First-principles data

Ca3AgIn2 in P4/mmm, no. 123, (110)-oriented surface, 13.1 Å thick film / r2SCAN+SOC / theoretical band gap: 0.00 eV
brannerite UTi2O6, (110)-oriented surface, 6.8 Å thick film / PBEsol+SOC / ionization potential: 4.04 eV
ordered PbS0.5Se0.5 in I41/amd, no. 141, (001)-oriented surface, 9.0 Å thick film / HSE06 hybrid DFT / theoretical band gap: 1.19 eV [measured: bulk PbS0.5Se0.5 (alloy, Fm-3m): band gap 0.33 eV (300 K)]
HfSn2S6 in P-31m, no. 162, sheet, 3 layers thick / OFR2 / electron affinity: 5.64 eV
YFe2Ge2 in I4/mmm, no. 139, (100)-oriented surface, 3.9 Å thick film / HISS (remark: doubtful) / work function: 4.40 eV
Si5C3 in P3m1, no. 156, (11-20)-oriented surface, 7.9 Å thick film / HSE03 (remark: doubtful: it includes the strain energy of another functional's geometry) / surface energy: 1.44 J/m²
molybdenum phosphide in Pnma, no. 62 / r2SCAN meta-GGA / elastic Debye temperature: 552.6 K [measured: MoP (hexagonal WC-type, P-6m2): Debye temperature 573 K (single crystal, calorimetric, specific heat)]
2H-WTe2 in P63/mmc, As substituting for W, 1 in 8 / r2SCAN meta-GGA (remark: doubtful: it includes the strain energy of another functional's geometry) / substitution energy: 2.41 eV
arsenic selenide in C2/m, no. 12, point defect Mn_As (6-fold site), site fraction 1/12 / rVV10 / substitution energy: -0.56 eV
AuAg5 in P4/mmm, no. 123, (110)-oriented surface, 6.1 Å thick film / HSE06 hybrid DFT (remark: doubtful: it includes the strain energy of another functional's geometry) / surface energy: 0.86 J/m²
Ni8AgCu3Sn4 in P4/mmm, no. 123, point defect Sb_Sn (next to 4 Ag, 2 Cu and 8 Ni), site fraction 1/8 / HISS / density of states within about 0.4 eV of the Fermi level: 0.313 states/eV per atom
Ga3Al3NAs5 in Pm, no. 6 / r2SCAN+D3(BJ) / density of states within about 0.4 eV of the Fermi level: 0.019 states/eV per atom
LiTlCl4 in C2/m, no. 12, point defect V_Cl^0 (next to 2 Li and 1 Tl), 36 atoms per supercell, pure elements as reference / rVV10 / formation energy: 1.53 eV
MgPrPtIn3 in Pmma, no. 51 / MACE-MPA-0 (machine-learned potential) / elastic Debye temperature: 215.3 K
WPt5Zn4 in P4/mmm, (110) surface, 7.9 Å film / HSE06 hybrid DFT / theoretical band gap: 0.00 eV
NaICl2 in P63/mmc, no. 194, point defect Se_I, site fraction 1/8 / HSE06+SOC / theoretical gap between filled and empty levels: 1.294 eV / net spin moment of the cell: 1.004 μB / largest spin moment on one atom: 0.534 μB / largest orbital moment on one atom, in size: 0.479 μB
ZnBi2O4 in C2/m, no. 12, point defect Pb_Bi, site fraction 1/8 / HSE06 hybrid DFT (remark: doubtful: the cell's symmetry or starting geometry may have kept it from a lower structure) / theoretical widest gap near the Fermi level: 2.563 eV / theoretical gap between filled and empty levels: 0.000 eV
β-SrHN / HSE06 hybrid DFT / theoretical band gap: 3.21 eV
Ba3Hf2MnO9 in P-3m1, neutral O vacancy (next to 1 Hf and 1 Mn), 30-atom cell / GGA-PBEsol / net spin moment of the cell: 6 μB / largest spin moment on one atom: 2.968 μB
ordered Sc1.5Al0.5N in P63/mmc, no. 194, point defect V_Al^0, 48-atom host supercell / r2SCAN+D3(BJ)-ATM / density of states within about 0.4 eV of the Fermi level: 0.337 states/eV per atom
YIn3N4 in Pm-3m, neutral Y vacancy, 32-atom cell / GGA-PBEsol / mean outward shift of the defect site's first shell of neighbours: 0.065 Å / largest shift of a host atom: 0.065 Å
BaRhCu2, (11-20) film, thickness ≈ 8 Å, indices referred to the ordered cell / HSE06 hybrid DFT / density of states within about 0.2 eV of the Fermi level: 0.372 states/eV per atom
HgIn2Se2Te2 in C2, no. 5, point defect Ga_In (site 1 of 2), site fraction 1/10 / r2SCAN meta-GGA / substitution energy: 0.09 eV
HfGe2SiO8 in Pm, no. 6, point defect Ag_Si, site fraction 1/4 / GGA-PBEsol / net spin moment of the cell: 1 μB / largest spin moment on one atom: 0.272 μB
V8Sn in I4/mmm, (101) surface, 11.5 Å film / N12 / work function: 3.35 eV
ordered ZrTe0.25Se0.75 in Pmm2, no. 25 / GGA-PBEsol / mean distance from Se to its 6 nearest neighbours: 2.746 Å
ordered Ta0.25Nb0.75Ru3 in Im-3m, no. 229 / r2SCAN meta-GGA / density of states within about 0.4 eV of the Fermi level: 1.055 states/eV per atom / energy of mixing from NbRu3 and TaRu3 in the Pm-3m structure: -0.532 meV/atom
Ge2Si3C3 in Pm, no. 6, point defect B_Ge (site 2 of 2), site fraction 1/8 / HSE06 hybrid DFT (remark: doubtful) / substitution energy: -0.73 eV
ZrSn3S6Se2 in P3m1, no. 156, point defect Sb_Se (next to 3 Zr), site fraction 1/6 / DFT-LDA (remark: doubtful: it includes the strain energy of another functional's geometry) / substitution energy: 2.50 eV
Ga2PBi in I-42d, neutral Bi vacancy, 32-atom cell / HSE06 hybrid DFT / theoretical widest gap near the Fermi level: 0.512 eV / theoretical gap between filled and empty levels: 0.000 eV
Sc3Ni2Ga in P4/mmm, no. 123, (110)-oriented surface, 11.2 Å thick film / GGA-PBEsol / surface energy: 1.44 J/m²
La5LuO9 in P3m1, no. 156 / r2SCAN0 / theoretical widest gap near the Fermi level: 6.295 eV / theoretical gap between filled and empty levels: 6.295 eV